InAl5As6 (C2), neutral As monovacancy (next to 4 Al), 48-atom cell; M06-SX; calculated largest eigenvalue gap in the neighborhood of the Fermi level: 1.025 eV; calculated energy gap between occupied and unoccupied states: 0.629 eV; total magnetization of the cell: 1 Bohr magnetons; highest spin moment of any atom: 0.083 Bohr magnetons
Cs2LiTlCl6 (Fm-3m), neutral Cs monovacancy, 30-atom cell; rMS-RPBEl; calculated largest eigenvalue gap in the neighborhood of the Fermi level: 3.817 eV; calculated energy gap between occupied and unoccupied states: 0.000 eV
stannite Cu2ZnSiTe4 (I-42m), Pb substituting for Si, 1 in 5; HSE06 (remark: doubtful); calculated largest eigenvalue gap in the neighborhood of the Fermi level: 0.629 eV; calculated energy gap between occupied and unoccupied states: 0.629 eV; vs experiment: undoped Cu2ZnSiTe4 (stannite, I-42m): band gap 1.47 eV (300 K, direct)
PbZn3S4 (P-43m); optPBE-vdW; calculated largest eigenvalue gap in the neighborhood of the Fermi level: 0.717 eV; calculated energy gap between occupied and unoccupied states: 0.717 eV
double perovskite Sr2InSbO6, S substituting for O (site 3 of 3), 1 in 24; r2SCAN+D3(BJ); calculated largest eigenvalue gap in the neighborhood of the Fermi level: 2.322 eV; calculated energy gap between occupied and unoccupied states: 2.322 eV; vs experiment: undoped Sr2InSbO6 (P21/c): band gap 4.2 eV (powder, diffuse reflectance)
Lu2Si2O7 (P21/m), N substituting for O (site 5 of 5), 1 in 28; HSE06; calculated largest eigenvalue gap in the neighborhood of the Fermi level: 3.038 eV; calculated energy gap between occupied and unoccupied states: 2.845 eV; total magnetization of the cell: 1 Bohr magnetons; highest spin moment of any atom: 0.596 Bohr magnetons; vs experiment: undoped Lu2Si2O7 (C2/m): optical gap 7.15 eV (10 K, exciton peak in synchrotron VUV luminescence excitation)
Cd3Zn3Se5Te (P3m1), Au substituting for Zn (site 2 of 3), 1 in 12; r2SCAN (remark: doubtful: the moment doesn't fit the electron count, so bands are partly filled on this k-mesh); calculated largest eigenvalue gap in the neighborhood of the Fermi level: 0.881 eV; calculated energy gap between occupied and unoccupied states: 0.000 eV
RhBiS (P213); GW (G0W0 from r2SCAN); calculated largest eigenvalue gap in the neighborhood of the Fermi level: 0.998 eV; calculated energy gap between occupied and unoccupied states: 0.998 eV
MgAl2O4 (Cmcm), Zn substituting for Al, 1 in 20; HSE06; calculated largest eigenvalue gap in the neighborhood of the Fermi level: 5.636 eV; calculated energy gap between occupied and unoccupied states: 1.260 eV; total magnetization of the cell: 1 Bohr magnetons; highest spin moment of any atom: 0.577 Bohr magnetons
MgGa2Se2Te2 (P1), neutral Ga monovacancy (site 1 of 2), 35-atom cell; HSE06; calculated largest eigenvalue gap in the neighborhood of the Fermi level: 1.186 eV; calculated energy gap between occupied and unoccupied states: 1.186 eV; total magnetization of the cell: 1 Bohr magnetons; highest spin moment of any atom: 0.323 Bohr magnetons
SbSe11Cl6 (P1), close pair; GW (G0W0 from HSE06) (remark: doubtful: the cells may differ in a second way, such as a distortion that only some of them made, so their differences needn't come from the stated change); calculated largest eigenvalue gap in the neighborhood of the Fermi level: 1.339 eV; calculated energy gap between occupied and unoccupied states: 1.339 eV
MgHN (Ama2), P substituting for N, 1 in 16; HSE06; calculated largest eigenvalue gap in the neighborhood of the Fermi level: 3.493 eV; calculated energy gap between occupied and unoccupied states: 3.493 eV